1. cubic Al₄PN₃ in P-43m, neutral P antisite on the Al site, 32-atom cell: DFT (PBEsol) mean outward shift of the defect site's first shell of neighbours -0.130 Å, largest shift of a host atom 0.259 Å
2. tetragonal niobium telluride (NbTe₄) in P4/mcc, (110) face, 9.4 Å film: DFT (PBE) work function 4.1 eV
3. hexagonal SbVS₄ in P-6m2: PBE+D3(BJ) density of states within about 0.4 eV of the Fermi level 0.503 states/eV per atom, spin polarisation near the Fermi level -16.97 %, largest spin moment on one atom 0.787 μB
4. orthorhombic intermetallic HfW(100) slab in Cmmm, 8.3 Å film: DFT-LDA work function 3.9 eV
5. Si2CGe in P-4m2, neutral F interstitial, 32-atom cell: SCAN density of states within about 0.4 eV of the Fermi level 0.167 states/eV per atom
6. trigonal BAl₃P₂As₂ in P3m1, neutral Al antisite on the As site (next to 1 Al and 3 B), 32-atom cell: DFT (PBEsol) (remark: doubtful: the moment doesn't fit the electron count, so bands are partly filled on this k-mesh) theoretical gap between filled and empty levels 0.000 eV
7. 3R-WS₂, two-dimensional structure, 5 layers: PBE+D3(BJ) theoretical smallest direct gap 1.613 eV; vs experiment: bulk WS2 (3R, R3m): smallest direct gap = 2.06 eV (77 K, A exciton transition energy, exciton binding not added)
8. ScSbSeTe₂, two-dimensional structure: HSEsol (remark: doubtful) electron affinity 5.2 eV
9. rhombohedral scandium tantalum carbide (ScTaC₂) in R-3m, (11-20) face, 6.3 Å film: PET-OMAD-S (machine-learned potential) surface energy 3.2 J/m²
10. InGa2AlO6 in Cm: LAK (remark: doubtful: it includes the strain energy of another functional's geometry) energy of mixing from Ga3AlO6 and In3AlO6 in the Cm structure -14.44 meV/atom
11. monoclinic hafnium titanium oxide (HfTiO₄) in P2₁, (001) face, 10.2 Å film: DFT (PBEsol) electron affinity 1.7 eV
12. rhombohedral Al₂B₃N₅ in R3m, neutral Al vacancy (site 2 of 2), 40-atom cell: DFT-LDA (remark: doubtful) net spin moment of the cell 0.102 μB, largest spin moment on one atom 0.016 μB
13. alpha-GdB₃O₆, Y atom occupying a Gd lattice site, 1 in 4: DFT (PBEsol) substitution energy -0.1 eV
14. NaCl-type LaSe: MACE-MPA-0 (machine-learned potential) volume 28 Å³ per atom; vs experiment: volume = 27.82 Å³/atom (diffraction)
15. rhombohedral hafnium zirconium carbide (Hf₄ZrC₅) in R-3m, neutral Zr antisite on the Hf site (site 2 of 2), 30-atom cell: SCAN density of states within about 0.4 eV of the Fermi level 0.129 states/eV per atom
16. CrSi2-type TaGe₂(0001) slab, 4.5 Å film: rVV10 density of states within about 0.2 eV of the Fermi level 0.652 states/eV per atom
17. zinc-blende SiGe in F-43m: HSE06@PBE theoretical smallest direct gap 2.046 eV
18. hafnium oxide (HfO₂), (100)-cut slab, about 9 Å thick: DFT-LDA ionization energy 5.3 eV
19. zinc selenide (ZnSe), (110) face, 6.0 Å film: DFT (PBEsol) ionization energy 5.7 eV; vs experiment: ionisation energy = 6.82 eV ((110) face)
20. monoclinic SnSi₂O₆ in C2/c: DFT (PBE) mean distance from Sn to its 6 nearest neighbours 2.093 Å
21. monoclinic AlInGa₂SbAs₃ in Pm: HSE06 hybrid DFT theoretical band gap 1.1 eV
22. orthorhombic intermetallic TiAl in Pmmm, In atom occupying an Al lattice site (next to 7 Al and 5 Ti), 1 in 12: DFT (PBEsol) lattice constant a 3.059 Å, lattice constant b 3.792 Å, lattice constant c 8.558 Å, mean distance from the doped site to its 12 nearest neighbours 2.917 Å, change in volume per atom 1.604 %
23. zinc-blende MgO: AM05 (remark: doubtful: it includes the strain energy of another functional's geometry) formation energy -2.5 eV per atom; vs experiment: MgO (fcc, Fm-3m): formation enthalpy = -143.84 kcal/mol (298 K)
24. hexagonal titanium molybdenum nitride (TiMoN₂) in P-6m2, (11-20) face, 7.1 Å film: DFT (PBE) (remark: doubtful: it includes the strain energy of another functional's geometry) surface energy 2.1 J/m²
25. rhombohedral SnCdSeTe in R3m: r2SCAN meta-GGA lattice constant a 4.296 Å, lattice constant c 20.78 Å
26. tetragonal barium strontium bismuth antimonide (BaSrBi₃Sb₃) in P-4m2: MACE-MPA-0 (machine-learned potential) volume 32 Å³ per atom
27. orthorhombic zirconium titanium silicide (ZrTi₃Si₈) in C222, neutral Si vacancy (site 1 of 3), 24-atom cell, from the pure elements: DFT-LDA formation energy 2.8 eV
28. orthorhombic barium calcium gallium oxide (BaCaGa₄O₈) in Imm2: DFT (PBEsol) lattice constant a 8.194 Å, lattice constant b 9.158 Å, lattice constant c 5.161 Å; vs experiment: a = 8.254, b = 9.208, c = 5.161 Å (293 K, diffraction, on the paper's own axes)
29. trigonal SnSi₄C₅ in P3m1, neutral Si antisite on the C site (site 2 of 5), 40-atom cell: DFT (PBEsol) mean outward shift of the defect site's first shell of neighbours 0.225 Å, largest shift of a host atom 0.292 Å
30. tetragonal magnesium cadmium zinc sulfide (Mg₂CdZnS₄) in I-42m, Mn atom occupying a Zn lattice site, under +1.2% of biaxial strain in the (001) plane, 1 in 4: DFT (PBE) net spin moment of the cell 5 μB, largest spin moment on one atom 4.238 μB
31. monoclinic GeSiO₄(001) slab in P2₁, 7.1 Å film: HSE06@PBE theoretical band gap 4.6 eV
32. monoclinic SnSiO₄ in P2₁: DFT (PBEsol) formation energy -2.1 eV per atom